Computed values

| Crystal | Symmetry | Case | Functional | Remark | Result | experimental value |
|---|---|---|---|---|---|---|
| PbCdSn2Se4 | P2/m | - | MACE-MPA-0 (machine-learned potential) | without LO-TO splitting | top optical phonon 145 cm⁻¹ | - |
| K3TlF4 | Pm-3m | - | PBEsol | - | hole mass (harmonic mean over directions) 0.546 m_e; shear modulus (Hill average) 16.51 GPa; Young's modulus (Hill average) 42.77 GPa; highest zone-centre vibration of the computed cell 172.7 cm⁻¹; Poisson's ratio (Hill average) 0.295; longitudinal speed of sound in a polycrystal 3.658 km/s | - |
| CuGaCl4 | I-4, tetragonal | -1% isotropic strain within the (001) plane | LMBJ | - | calculated band gap 2.7 eV | - |
| ordered Zr0.5Ti0.5VSi | P4mm, tetragonal | - | HSE06 | - | volume 15 Å³ per atom | - |
| Mg2CdSe2Te | Cmc21, orthorhombic | ε_[100] = -2%, uniaxial | r2SCAN | - | longest distance from Mg to its first shell of neighbours 2.780 Å; mean transverse strain 0.663 % | - |
| Hf4N | Pm-3m, cubic | - | PBEsol | - | volume 18 Å³ per atom | - |
| calcium arsenide (Ca3As2) | P-3m1, trigonal | - | M08-HX | - | calculated smallest direct gap 3.749 eV | - |
| ScHgGaAl | Pmmm, orthorhombic | - | LDA | - | density of states within about 0.2 eV of the Fermi level 0.331 states/eV per atom; mean Fermi velocity 7.569 10⁵ m/s | - |
| MnFe2Co3 | P4/mmm, tetragonal | -2.4% isotropic strain within the (110) plane | MEAM (force field) | without LO-TO splitting | top optical phonon 319 cm⁻¹ | - |
| zinc-blende ZnO | - | ε_[001] = +1.2%, uniaxial | Tersoff (force field) | - | volume 12 Å³ per atom | unstrained ZnO (P63mc): volume = 11.90 Å³/atom (293 K, diffraction) |
| In2GaAsPSb | Cm, monoclinic | under +3.38% shear between [100] and [010] | r2SCAN | - | lowest optical phonon at the zone centre (negative if imaginary) 50.16 cm⁻¹ | - |
| Sb3AlPAs3 | R3m | - | r2SCAN | doubtful: it relaxed to a cell whose proportions differ from the given one's by over 8% | mean electronic relative permittivity 10.48; long-wavelength refractive index (mean over directions) 3.237 | - |
| LaBS3 | C2/m, monoclinic | - | B3LYP+SOC | - | calculated band gap 3.3 eV | LaBS3 (Pna21): band gap = 3.18 eV |
| Ba2SrPbSe4 | P2/m | - | r2SCAN | doubtful | mean electron mass 0.45 electron masses | - |
| beryllium sulfide (BeS) | P42/mnm, tetragonal | - | HISS | - | calculated band gap 4.8 eV | BeS (F-43m): band gap = 5.5 eV |
| YLiSSe | Cmm2 | - | MACE-MPA-0 (machine-learned potential) | - | shear modulus (Hill average) 28.82 GPa; Young's modulus (Hill average) 73.57 GPa; Poisson's ratio (Hill average) 0.276; longitudinal speed of sound in a polycrystal 4.993 km/s; transverse speed of sound in a polycrystal 2.777 km/s; elastic Debye temperature 323.9 K | - |
| K2NaP | F-43m, cubic | - | mBEEF | - | volume 27 Å³ per atom | - |
| AsTe2 | C2/m | - | rVV10 | - | volume 32 Å³ per atom | - |
| MoRu4Co | R3 | +1.6% biaxial strain in the (0001) plane, other dimensions held | r2SCAN+rVV10 | - | density of states within about 0.2 eV of the Fermi level 1.184 states/eV per atom; energy relative to the unstrained cell 15.14 meV/atom; mean in-plane stress, positive in tension 10.91 GPa | - |
| CsK5Bi2 | P3m1 | - | HSE03 | - | volume 48 Å³ per atom | - |
| Ba4SbSe2Br | I4/mmm, tetragonal | - | HSE06 | doubtful | mean electron mass 0.38 electron masses | - |
| B2 ruthenium aluminide | - | +1% isotropic strain within the (110) plane | LDA | - | density of states within about 0.2 eV of the Fermi level 0.772 states/eV per atom; mean Fermi velocity 5.705 10⁵ m/s; Drude plasma energy (mean over directions) 7.907 eV; resistivity times mean free path, ρλ (mean over directions) 5.515 10⁻¹⁶ Ω m²; energy relative to the unstrained cell 3.442 meV/atom; mean in-plane stress, positive in tension 4.257 GPa | - |
| TiRh | Cmmm, orthorhombic | - | PBEsol+SOC | - | density of states within about 0.4 eV of the Fermi level 0.990 states/eV per atom | - |
| SrCa4Bi2O2 | Pmm2, orthorhombic | - | HSE06 | - | highest zone-centre vibration of the computed cell 432.9 cm⁻¹; energy of mixing from Sr5Bi2O2 and Ca5Bi2O2 in the P4/mmm structure 9.337 meV/atom | - |